ZrTiSnSe6 (P3m1), +1.5% uniaxial strain along [0001], other dimensions held by HSE06+D3 => theoretical Eg 0.71 eV
NaLiRaSnSe4 (I-4) by PBEsol => static relative permittivity 10.8
α-GeTe, +3% uniaxial strain along [11-20] by WC => cell volume per atom 26.5 Å3/atom [expt.: unstrained GeTe (Fm-3m): volume 26.81 Å³/atom (diffraction)]
Sr3PbO4 (Amm2), +1.5% biaxial strain in the (100) plane by PET-OMat-S (machine-learned potential) => cell volume per atom 18.3 Å3/atom
Sr3Al2As3P (C2), +1.2% uniaxial strain along [100] by PET-OMat-S (machine-learned potential) => energy difference ΔE with respect to the unstrained lattice 0.837 meV/atom, uniaxial stress (tension positive) 0.823 GPa
beta-InSe (P63/mmc), +1% uniaxial strain along [11-20] by LDA (remark: without LO-TO splitting) => highest Γ-point phonon frequency 230 1/cm [expt.: unstrained InSe (P63/mmc): highest zone-centre phonon 227 cm⁻¹ (micro-Raman at room temperature)]
ScTi2N (Cmmm) by r²SCAN => EPC constant λ 0.400, 300 K electron mean free path 3.946 nm
ScPtP (F-43m) by PBEsol => Voigt–Reuss–Hill shear modulus 48.96 GPa, modulus of elasticity (Hill average) 131.8 GPa, C11 188.3 GPa, C12 120.0 GPa, C44 62.32 GPa
Be2Hg2Zn3Te7 (R3m) by HSE06 => min. optical phonon freq. at Γ (imag. as negative) 18.79 1/cm
GaSbO3 (R3m) by WC => cell volume per atom 12.5 Å3/atom
V5Ga (Cmmm), on the lattice of V5Si by HSE06 (remark: without LO-TO splitting) => highest Γ-point phonon frequency 356 1/cm
GaPbIO6 (P312) by BLYP (remark: without LO-TO splitting) => highest Γ-point phonon frequency 617 1/cm
Zr4ZnC2Sb (P-6m2) by PBEsol => DOS within ~0.2 eV of EF 0.565 states/eV per atom, Voigt–Reuss–Hill shear modulus 54.62 GPa, modulus of elasticity (Hill average) 143.5 GPa, C11 213.5 GPa, C12 104.3 GPa, C13 80.51 GPa
HfTaNbCu (F-43m) by OFR2 => heat of formation 0.10 eV/atom
In2BP3 (I-4m2) by LDA (remark: doubtful: it includes the strain energy of another functional's geometry) => heat of formation 0.05 eV/atom
Rh3NiGa2 (P-3m1), +0.75% shear strain between [0001] and [11-20] by r²SCAN (remark: doubtful: two programs disagree under PBEsol) => magnetization M 0.30 μ_B/atom
SbBN2 (P-4m2) by LDA (remark: doubtful: it relaxed to a cell whose proportions differ from the given one's by over 8%) => cell volume per atom 10.5 Å3/atom
YAgSn (P-6m2) by PBEsol => K0 80 GPa
ScAsSe3 (P21/m) by LDA => theoretical Eg 0.74 eV
Tl3TaTe4 (I-43m) by LDA => heat of formation -0.19 eV/atom
delta′-Ti2N (I41/amd), +2% biaxial strain in the (001) plane, other dimensions held by PET-OMat-S (machine-learned potential) => min. optical phonon freq. at Γ (imag. as negative) 194.6 1/cm
Sn4N (Cmmm) by PBEsol => min. optical phonon freq. at Γ (imag. as negative) -184.0 1/cm
Co2PdAl3 (P4/mmm) by PBEsol => K0 185 GPa
Ca4AsTe2Cl (I4/mmm) by vdW-DF (remark: doubtful) => hole conductivity effective mass (directional harmonic mean) 0.754 m₀
CaAuCd3 (I4mm) by HSE06 => theoretical Eg 0.00 eV
NaKInGaF6 (F-43m) by HSE06 => cell volume per atom 14.8 Å3/atom
Fe2Co2Al (R-3m) by HSE06 => min. optical phonon freq. at Γ (imag. as negative) 195.0 1/cm
SrNiSeO6 (P312), at 4 GPa by HSE06 => theoretical smallest direct gap 3.187 eV
KIO3 (Pmn21) by HSE06 => density 3.883 g cm⁻³, average nearest-neighbor distance ⟨dNN⟩ 2.025 Å, lattice constant a 6.252 Å, lattice parameter b 4.484 Å, cell length c 6.529 Å, mean K-site bond distance (CN = 12) 3.233 Å [expt.: KIO3 (monoclinic): density 3.93 g/cm³ (305 K)]
NaSrAs (F-43m) by HSE06 => theoretical Eg 1.99 eV
Rb2NaCaF6 (Fm-3m) by AM05 (remark: doubtful: the average over energy may be far from the value at the Fermi level itself, and can even change the other way) => DOS within ~0.2 eV of EF 2.036 states/eV per atom
TiPdPb (F-43m) by HSE06 => theoretical Eg 0.61 eV